First-principles data

With PBEsol, we obtain for Pd4Ni [I4/m] a volume of 13.8 Å³ per atom.
Calculations on MnFe2PtCo2 [P2/m] with r2SCAN-L yield a density of states within about 0.4 eV of the Fermi level of 0.716 states/eV per atom, a spin polarisation near the Fermi level of -56.95 % and a largest spin moment on one atom of 3.678 μB.
With r²SCAN, we obtain for As at the S position (site 1 of 2) in Ag2Al2S3Te [C2] (1/12 substitution) (remark: doubtful) a net spin moment of the cell of 0.333 μB and a largest spin moment on one atom of 0.089 μB.
With r²SCAN, we obtain for a neutral vacant Pd site (site 3 of 5) in CrPd14Te [P4/mmm] (cell size N_atoms = 32) a density of states within about 0.4 eV of the Fermi level of 1.188 states/eV per atom, a spin polarisation near the Fermi level of 23.98 % and a largest spin moment on one atom of 3.581 μB.
With GAM, we obtain for D03 Fe3Co [Fm-3m] a net moment of 2.45 μB per atom. Experimentally, Fe0.75Co0.25 (alloy, Im-3m) has a saturation moment per atom of 2.45 μB (magnetization).
With PBEsol, we obtain for neutral Ti on the Nb site (site 1 of 2) in Ta3Nb2TiC6 [P1] (24 atoms per supercell, pure elements as reference) (remark: doubtful: it relaxed to a cell whose proportions differ from the given one's by over 8%) a defect formation energy of -0.77 eV.
Calculations on Ge at the Ga position in CdGaSbS [R3m] (1/7 substitution) with HSE06 yield a calculated widest gap near the Fermi level of 0.739 eV and a calculated gap between filled and empty levels of 0.000 eV.
With HSE06, we obtain for O at the N position (site 1 of 7) in Zr3Ti3NbN7 [Cm] (1/21 substitution) a substitution energy of -1.67 eV.